Computed values

Formula & Symmetry & Case & Theory & Remark & Result & experiment \\
\hline
Si$_{5}$C & I-4m2, tetragonal & under biaxial strain of +1.5% in the (001) plane & DFT (PBEsol) & - & near-Fermi-level density of states (DOS, window half-width ≈ 0.2 eV) 0.056 states/eV per atom; strain energy 4.405 meV/atom; mean in-plane stress (negative in compression) 2.882 GPa & - \\
MgNi2Cu3 & P6/mmm & - & HSE12s & - & bulk modulus B 112 GPa & - \\
rock salt InN & Fm-3m, cubic & - & DFT-LDA & - & V/N 12 Å³ per atom & InN (P63mc): volume 15.39 Å³/atom (diffraction) \\
MgYNO & Pmc2$_{1}$, orthorhombic & at the lattice parameters of MgLaNO & r2SCAN meta-GGA & - & calculated bandgap 2.1 eV & - \\
Cd$_{3}$Mg$_{3}$S$_{5}$Te & P3m1, trigonal & - & r2SCAN meta-GGA & - & ΔE$_{f}$ -1.2 eV per atom & - \\
NaBGeO$_{4}$ & I-4, tetragonal & - & r2SCAN0 & - & calculated min. direct gap 7.981 eV & - \\
ordered Ge$_{0.75}$Si$_{0.25}$ & P-4m2, tetragonal & - & r2SCAN meta-GGA & - & lattice parameter along the a axis 3.968 Å; cell parameter along the c axis 5.602 Å; density 4.630 g/cc; average distance from each atom to its closest neighbor 2.419 Å; smallest first-neighbour distance of germanium 2.410 Å; longest Ge bond length in the first coordination shell 2.448 Å & - \\
CrSbF$_{6}$ & R-3, rhombohedral & +4.5% [1-100]/[0001] shear strain & HSE06 hybrid DFT & - & highest spin moment of any atom 2.594 μ_B; strain energy 3.147 meV/atom; shear stress 1.489 GPa & - \\
MnP-type PdSn & - & - & revTPSS & doubtful: it includes the strain energy of another functional's geometry & ΔE$_{f}$ -0.6 eV per atom & - \\
MgCu$_{3}$B & P6$_{3}$/mmc, hexagonal & - & optB86b-vdW & - & near-Fermi-level density of states (DOS, window half-width ≈ 0.2 eV) 0.212 states/eV per atom & - \\
PtN$_{2}$ & Pa-3, cubic & - & r2SCAN meta-GGA & - & V/N 9 Å³ per atom & - \\
ordered ScAgAl$_{0.75}$In$_{0.25}$ & Imm2, orthorhombic & - & DFT (PBEsol) & doubtful: it relaxed to a cell whose proportions differ from the given one's by over 8% & V/N 19 Å³ per atom & - \\
Ba2MgIn3 & Cm & at 2 GPa & MACE-MPA-0 (machine-learned potential) & - & V/N 31 Å³ per atom & - \\
BeZn$_{3}$S$_{2}$TeSe & Amm2, orthorhombic & - & EV93 & - & calculated bandgap 2.1 eV & - \\
Pb$_{2}$Zn$_{5}$S$_{5}$Te$_{2}$ & R3m, rhombohedral & - & DFT (PBEsol) & without LO-TO splitting & highest optical phonon frequency at Γ 326 1/cm & - \\
ReCoB$_{2}$ & Amm2, orthorhombic & - & HSEsol & - & lowest ω$_{opt}$(Γ) (< 0 if imaginary) 119.9 1/cm & - \\